Simulation summary

Compound  Space group  System  experimental value  Functional  Remark  Calculated band gap [eV]
PbBrI  P3m1  -  -  SCAN  -  2.66
ordered Hf0.5Ti0.5Ta2NbC4  P-1  -  -  DFT-PBEsol  -  0.00
InNaSeTe  C2/m  -  -  HSE06@PBE  -  1.95
α-quartz GeO2  P3121  (0001) surface, 9.4 Å film  bulk GeO2 (hexagonal, quartz type, P3121): band gap = 6.6 eV  HSE06@PBE  -  4.96
WSSe  P3m1  sheet, 1 layer  WSSe (P3m1): optical gap = 1.89 eV (film, 1 layer, 4 K, reflectance contrast and photoluminescence)  HSE03  -  2.03
ordered InP0.4As0.2Sb0.4 (11-20) surface  R3m  8.7-Å-thick slab  -  r2SCAN+rVV10  -  1.16
theta-Al2O3  C2/m  (100) surface, 5.8 Å film  bulk Al2O3 (θ, C2/m): band gap = 7.4 eV  DFT-PBE  -  4.25
ordered WSe1.5S0.5  Cm  2D sheet, 1 ML  -  PBE+D3(BJ)  -  1.67
InGaSb2  Cm  (010) surface, 5.7 Å film  bulk Ga0.5In0.5Sb (alloy, F-43m): band gap = 0.34 eV  DFT (LDA)  -  0.00
caesium triiodide (001) surface  Pnma  10.1-Å-thick slab  bulk CsI3 (Pnma): band gap = 1.79 eV (single crystal)  DFT-PBE  -  1.84
Li2SnN2  P-3m1  (10-11) surface, 10.0 Å film  -  HSE06@PBE  -  1.89
GaAl2N3  -  (010) film, about 14 Å thick ({110} on the underlying cubic axes), with In for the outermost Al  -  HSE06@PBE  -  1.27
Mo2Te3S  Cm  sheet, 2 layers  -  DFT (r2SCAN)  -  0.75
magnesium silicon nitride  P3m1  -  MgSiN2 (wurtzite-type superstructure, orthorhombic, Pna21): band gap = 5.6 eV (powder, X-ray absorption and emission spectroscopy)  DFT-PBE  -  1.57
Sr2Ca2SiGe  Pmn21  (100) surface, 7.4 Å film  -  PW91  doubtful: the gap is so narrow that the bands may be crossed or inverted  0.05
PdPt7Se8  Pm  -  -  DFT (LDA)  -  0.00